How well do first-principles methods describe Th2Ni17 (P63/mmc)?

Lattice constant a
- calculated, r²SCAN: 8.297 Å
- lab: 8.37 Å (diffraction)

Lattice constant c
- calculated, r²SCAN: 7.989 Å
- lab: 8.14 Å (Th2Ni17 type)
- lab: 8.1 Å (Th2Ni17 type)

Volume
- calculated, r²SCAN: 12.53 Å³/atom
- lab: 13.00 Å³/atom (diffraction)